{"formula": "RbTlGe2Cl6", "sg": "R3", "xc": "PBEsol", "remark": "without LO-TO splitting", "maximum zone-center phonon frequency (no LO-TO splitting) [cm⁻¹]": 283}
{"formula": "Al3 As1 In1 P2 Sb1", "sg": "Cm, No. 8", "xc": "AM05", "calculated VBM–CBM gap [eV]": 0.61}
{"formula": "As2 Cs1 K2 Rb3", "sg": "P3m1, No. 156", "case": "+2% uniaxial strain along [0001]", "xc": "PBEsol", "N(E) within ~0.2 eV of EF [states/eV per atom]": 0.524, "strain energy Es [meV per atom]": 1.032, "uniaxial normal stress (compression negative) [GPa]": 0.392}
{"formula": "Al1 Cd2 Cu1 S4", "sg": "I4̄, No. 82", "xc": "HSE06", "remark": "without LO-TO splitting", "maximum zone-center phonon frequency (no LO-TO splitting) [cm⁻¹]": 437}
{"formula": "Ga2 Mg1 Ti1", "sg": "P4/mmm, No. 123", "case": "+1.6% uniaxial strain along [001]", "xc": "r2SCAN", "volume per atom [A^3/atom]": 16.3}
{"formula": "Cu1 Pd2 Pt1", "sg": "P4/mmm, No. 123", "xc": "PET-MAD-S 1.6 (machine-learned potential)", "elastic stiffness constant C44 [GPa]": 86.60, "VRH Poisson's ratio": 0.353, "longitudinal sound velocity vl (polycrystalline) [km s⁻¹]": 4.437, "shear sound speed (polycrystalline) [km s⁻¹]": 2.115, "elastic Debye temperature θD [K]": 292.4}
{"formula": "Ge5 Si2 Sn1", "sg": "Cmm2, No. 35", "case": "+1.5% biaxial strain in the (001) plane", "xc": "vdW-DF2", "volume per atom [A^3/atom]": 27.1}
{"formula": "CdZn3Se3Te", "sg": "R3m", "xc": "PET-MAD-S 1.6 (machine-learned potential)", "softest optical mode frequency at q = 0 (negative if unstable) [cm⁻¹]": 32.60}
{"formula": "Ga1 Se3 Sn1", "sg": "P3̄1m, No. 162", "case": "+1.5% biaxial strain in the (0001) plane", "xc": "HSE06+D3(BJ)", "volume per atom [A^3/atom]": 25.0}
{"formula": "Ga1 Mg3 O6 Sc1", "sg": "R3m, No. 160", "xc": "r2SCAN+D3(BJ)-ATM", "remark": "without LO-TO splitting", "maximum zone-center phonon frequency (no LO-TO splitting) [cm⁻¹]": 713}
{"formula": "K1 Na1 S2 Zn1", "sg": "P3m1, No. 156", "xc": "PBEsol", "remark": "doubtful: the gap is so narrow that the bands may be inverted", "electron effective mass m* [m_e]": 0.11}
{"formula": "CsRb2BiF6", "sg": "R3", "case": "-1% biaxial strain in the (0001) plane", "xc": "r2SCAN", "static dielectric constant": 6.2}
{"formula": "monoclinic Cu₂SiS₃", "case": "+3.6% shear strain between [010] and [100]", "xc": "HSE06", "calculated VBM–CBM gap [eV]": 2.50, "observed": "unstrained Cu2SiS3 (Cc): band gap = 2.56 eV (powder)"}
{"formula": "BaSrBiInS5", "sg": "Cmc21", "xc": "PBEsol", "longitudinal sound velocity vl (polycrystalline) [km s⁻¹]": 3.847, "shear sound speed (polycrystalline) [km s⁻¹]": 2.107, "elastic Debye temperature θD [K]": 237.8}
{"formula": "Cd1 K1 Rb1 S2", "sg": "I4̄m2, No. 119", "xc": "PBEsol", "formation energy from the elements [eV/atom]": -0.72}
{"formula": "rock-salt MgSe", "sg": "Fm-3m", "case": "+1.2% uniaxial strain along [001]", "xc": "DD-r2SCANH", "calculated smallest valence-to-conduction band gap at the same k-point [eV]": 4.229, "observed": "unstrained MgSe (zinc blende, F-43m): band gap = 4.05 eV (300 K)"}
{"formula": "antiperovskite Sr3NSb", "sg": "Pm-3m", "case": "-2% biaxial strain in the (001) plane", "xc": "HSE12s", "calculated VBM–CBM gap [eV]": 0.81, "observed": "unstrained Sr3NSb (Pm-3m): band gap = 1.15 eV (powder, diffuse reflectance)"}
{"formula": "B2 Lu1 Ru2", "sg": "I4/mmm, No. 139", "xc": "HSE06", "formation energy from the elements [eV/atom]": -0.62}
{"formula": "Br2 Cl4 Cs2 Se1", "sg": "I4/mmm, No. 139", "xc": "MS2", "volume per atom [A^3/atom]": 32.6}
{"formula": "Hf3NbPd2", "sg": "P4mm", "xc": "r2SCAN", "density [g/cm³]": 12.35, "⟨dNN⟩ [Å]": 2.853, "a-axis length [Å]": 3.183, "lattice parameter c [Å]": 11.17, "mean distance d_avg of the 14 nearest atoms from the Nb site [Å]": 3.076}
{"formula": "La4 O4 Pb1 Sn3", "sg": "I4mm, No. 107", "xc": "PBEsol", "remark": "doubtful", "N(E) within ~0.4 eV of EF [states/eV per atom]": 0.307}
{"formula": "Nb1 S2 Te2 W1", "sg": "P6̄m2, No. 187", "case": "on the lattice of TiWS2Te2", "xc": "LDA", "N(E) within ~0.2 eV of EF [states/eV per atom]": 0.804}
{"formula": "Ge1 Mg3 P4 Rb2", "sg": "C222, No. 21", "xc": "PET-MAD-S 1.6 (machine-learned potential)", "GH [GPa]": 18.21, "Young's modulus (Voigt–Reuss–Hill average) [GPa]": 45.12, "VRH Poisson's ratio": 0.239, "longitudinal sound velocity vl (polycrystalline) [km s⁻¹]": 4.325, "shear sound speed (polycrystalline) [km s⁻¹]": 2.534, "elastic Debye temperature θD [K]": 283.1}
{"formula": "K4 Pd2 Se1 Te3", "sg": "Cm, No. 8", "xc": "r2SCAN", "average distance from Se to its 2 nearest neighbors [Å]": 2.539, "average distance from Te to its 2 nearest neighbors [Å]": 2.654}
{"formula": "Fe3 Ga1 Si2", "sg": "P6/mmm, No. 191", "case": "+1.6% biaxial strain in the (0001) plane", "xc": "AM05", "magnetization M [Bohr magnetons per atom]": 0.00}
{"formula": "V2Ni3Pd", "sg": "Pmm2", "xc": "HSE06", "calculated VBM–CBM gap [eV]": 0.00}
{"formula": "Al1 Ga1 Zn4", "sg": "Pmmm, No. 47", "xc": "r2SCAN+SOC", "N(E) within ~0.2 eV of EF [states/eV per atom]": 0.265}
{"formula": "RbNa2SbO4", "sg": "I-42m", "xc": "PBEsol", "incompressibility [GPa]": 39}
{"formula": "Mo7 Ti1", "sg": "Im3̄m, No. 229", "xc": "PBEsol", "volume per atom [A^3/atom]": 15.3}
{"formula": "Ag1 As1 Sc2 Se2", "sg": "I4̄m2, No. 119", "case": "+3% uniaxial strain along [100], other dimensions held", "xc": "PBEsol", "softest optical mode frequency at q = 0 (negative if unstable) [cm⁻¹]": 28.75, "average electronic part of the relative permittivity": 7.973, "long-wavelength index of refraction (isotropic average)": 2.824}
{"formula": "C6 Ti5 V1", "sg": "P3̄m1, No. 164", "xc": "HSE06", "N(E) within ~0.4 eV of EF [states/eV per atom]": 0.167}
{"formula": "K4Au4SeS3", "sg": "Pm", "xc": "r2SCAN", "volume per atom [A^3/atom]": 31.6}